Simulation summary

formula & symmetry & case & theory & remark & calculated electronic band gap [eV] & lab value \\
\hline
ilmenite-type NaNbO₃ & R-3, no. 148 & without spin polarization & r2SCAN+rVV10 & - & 4.57 & NaNbO3 (Pbcm): band gap = 3.26 eV \\
Au₂BaS₂ & I4₁/amd, no. 141 & - & HSE06 & - & 2.47 & band gap = 2.49 eV \\
Bi₂LiRh & Cmcm, no. 63 & - & r2SCAN & - & 0.00 & - \\
LiSi2N3 & Cmc21 & - & an optimally tuned hybrid & - & 7.43 & optical gap = 6.4 eV (the energy of exciton creation, at an unstated temperature, by diffuse reflectance) \\
AgNa₃O₆Sn₂ & C2/m, no. 12 & - & HSE06 & - & 2.40 & - \\
Ag2HgGeSe2S2 & Pmn21 & - & HSE06 & - & 1.04 & - \\
Ba₂₄O₃₂PbSr₇ & R3m, no. 160 & - & r2SCAN0 & - & 4.35 & - \\
perovskite GaHoO₃ & - & - & an optimally tuned hybrid & 4f levels left out & 6.57 & - \\
ordered GaSb₀.₅P₀.₅ & I-42d, no. 122 & - & G0W0 with spin-orbit coupling & - & 1.54 & - \\
InSeTe₂ & P2₁/c, no. 14 & - & HSE06 & - & 0.86 & - \\
CsNdS2 & P63/mmc & start: r²SCAN & GW (G0W0@r2SCAN) & 4f levels left out & 3.88 & - \\
O₇Sr₃Zr₂ & I4/mmm, no. 139 & - & HSE06 & - & 4.75 & - \\
Ba₃OSe₂ & C2/c, no. 15 & - & an optimally tuned hybrid with spin-orbit coupling & - & 4.38 & - \\
Ge(SeO3)2 & P21/c & - & HSE06 & - & 5.93 & band gap = 5.27 eV (powder, optical diffuse reflectance) \\
CsCuSe₄Sm₂ & Cmcm, no. 63 & - & HSE06 & 4f levels left out & 1.68 & - \\
cubic GaLaO₃ & - & - & HSE06 & - & 4.73 & GaLaO3 (Pnma): band gap = 4.4 eV \\
MgPd6Sb & Fm-3m & - & r2SCAN & - & 0.00 & - \\
AuGa₁₅Se₄₀ & P1, no. 1 & - & HSE06 & - & 1.25 & - \\
Bi₁₅Mg₃₂O₇₂V & P3, no. 143 & - & HSE06 & - & 2.80 & - \\
α-HfMo₂O₈ & - & - & HSE06 & - & 4.67 & - \\
Ca₂GdO₃ & Immm, no. 71 & - & HSE06 & - & 0.00 & - \\
LiBiO2 & Ibam & - & HSE06 & - & 3.13 & - \\
Rb2LiAlH6 & P-3m1 & - & r2SCANh & - & 3.67 & - \\
UPtAl & P-62m & - & r2SCAN & - & 0.00 & band gap = 0 eV (a metal, no gap) \\